| Formula | Space group | Case | lab value | Functional | Remark | Result |
|---|---|---|---|---|---|---|
| Sc3Mg2Pd3 | P63/mcm | - | - | r²SCAN | - | E$_f$ -0.70 eV per atom |
| Be15ZnSi16As32 | I-4 | - | - | r2SCANh | - | ρ$_{calc}$ 4.16 g/cm3; energy relative to the most stable decomposition products 3 meV/atom |
| hexagonal In1 Y3 | P6$_3$/mmc | - | - | r²SCAN | - | modulus of rigidity (G) 30 GPa; elastic modulus 75 GPa |
| orthorhombic B5 Ir2 Mo2 Pt1 | Amm2 | - | - | r²SCAN | - | bulk modulus B 296 GPa |
| cubic S27 Sn1 Zn26 | F-43m | - | - | r2SCANh | - | calculated energy gap 1.58 eV |
| monoclinic Co1 O5 Ru1 Sr1 | C2/c | - | - | HSE | - | net magnetic moment μ 0.12 μ_B/atom |
| monoclinic Ca2 Ir3 O8 | C2/m | - | - | r²SCAN | - | E$_f$ -1.63 eV per atom |
| monoclinic Se2 Te1 Zn3 | Cc | Se-site Sb | - | the study of a defect (r2SCAN+rVV10, along one configuration coordinate) | - | defect luminescence FWHM at room temperature 0.28 eV; defect Huang-Rhys factor S 12.8 |
| CrTa11N12 | R32 | (21-31) surface | - | GGA-PBEsol | - | E$_{surf}$ 3.21 J/m2 |
| Ag3B5O9 | P212121 | (110) surface | - | r²SCAN | - | E$_{surf}$ 0.62 J/m2 |
| cubic Au2 Na3 Sn1 | Fd-3m | - | - | r²SCAN | - | modulus of rigidity (G) 11 GPa; elastic modulus 31 GPa |
| monoclinic InTaO$_4$ | - | - | - | B3LYP | - | E$_f$ -2.58 eV per atom |
| hexagonal Ba3 C3 Co1 N3 | P6$_3$/m | - | - | r2SCAN+rVV10 | - | net magnetic moment μ 0.00 μ_B/atom |
| Ge3AsTe6 | P21/m | scheme: MBD-FI, parts: layers | - | HSE06+TS (on r2SCAN+rVV10's structures) | - | interlayer binding energy at the HSE06+TS level 27.9 meV/Å^2 |
| orthorhombic Ca1 Se4 Tm2 | Pnma | (001) surface plane | - | the study of adsorption in HSE06+D4 (starting from r2SCAN's structures) | - | adsorption energy of oxygen from HSE06 with the D4 dispersion correction 0.81 eV; adsorption energy of sulfur from HSE06 with the D4 dispersion correction 0.06 eV; E$_{ads}$(O) − E$_{ads}$(S) (HSE06+D4) 0.745 eV |
| tetragonal Ag1 Cu2 S4 Sb1 | I-42m | - | - | r²SCAN | - | volume 20.8 Å3/atom |
| monoclinic F5 Sb1 | C2/c | - | - | rev-vdW-DF2 | - | volume 14.8 Å3/atom |
| FeRh2Cd | P4/mmm | - | - | r²SCAN | - | largest atomic magnetic moment 3.42 μB; magnetization 0.91 T; magnitude of the spin polarisation P at the Fermi energy 26 %; energy of the lowest non-ferromagnetic order relative to the ferromagnetic state 85 meV per magnetic atom |
| tetragonal Fe4 Ni5 | I4/mmm | - | - | r²SCAN | - | E$_f$ -0.09 eV per atom |
| cubic Ag1 In2 | Fm-3m | (331) surface plane | - | r²SCAN | - | E$_{surf}$ 0.63 J/m2 |
| NaLiZnTe2 | P3m1 | - | - | r2SCAN+rVV10 | - | bulk modulus B 30 GPa |
| ZrSn2O6 | P-31m | - | - | an optimally tuned hybrid (PBE-based) | - | tuned SR EXX fraction 24.8 %; position variance ⟨r²⟩ − ⟨r⟩² of the tuning Wannier function 0.96 Å² |
| hexagonal Cs1 Nd1 S2 | P6$_3$/mmc | - | - | DD-r2SCANH | 4f levels left out | calculated energy gap 3.77 eV |
| orthorhombic Ca2 Mn1 N3 | Cmce | - | - | HSE | - | calculated smallest direct band-gap energy E$_g$,dir 1.78 eV |
| perovskite LaWN$_3$ | - | start: r²SCAN | band gap 1.2 eV (powder) | GW (G₀W₀@r2SCAN) | - | calculated energy gap 1.95 eV |
| monoclinic Ni2 Y1 Zr1 | P2$_1$/m | - | - | r²SCAN | - | modulus of rigidity (G) 30 GPa; elastic modulus 82 GPa |
| rhombohedral FeF3 | R-3c | (11-23) surface | - | r2SCAN+U | - | E$_{surf}$ 0.78 J/m2 |
| tetragonal Cd2 Mg1 Se4 Zn1 | I-4 | Mg-site Au | - | the study of a defect (r2SCAN+rVV10, against HSE06's band edges, with one trapped carrier's self-interaction removed) | - | defect formation energy at mid-gap under the most favorable growth conditions 1.03 eV; formation energy of the defect on its preferred site (Fermi level at midgap, most favourable chemical potentials) 1.03 eV |
| hexagonal Al3 Ni2 Th1 | P6/mmm | (11-21) surface plane, ISPIN = 1 | - | r²SCAN | - | work function φ 3.99 eV |
| Li3Cu8 | P-1 | (012) surface | - | r²SCAN | on (012), O next to Cu and Li, H to Cu | DFT-r2SCAN reaction barrier for H$_2$O dissociation from the adsorbed molecular precursor 0.78 eV; ΔE‡_diss from H$_2$O(g) (r²SCAN) 0.11 eV; r²SCAN co-adsorption energy of adjacent H$_2$O fragments -1.48 eV; r2SCAN saddle-point energy for H$_2$O dissociation 0.114 eV |
| hexagonal As1 Ba3 P2 | P-62m | - | - | r2SCAN+rVV10 | - | modulus of rigidity (G) 18 GPa; elastic modulus 46 GPa |
| Sr2Pt3CuSi4 | P-4m2 | (103) surface | - | RPBE | - | RPBE adsorption energy of H -0.25 eV |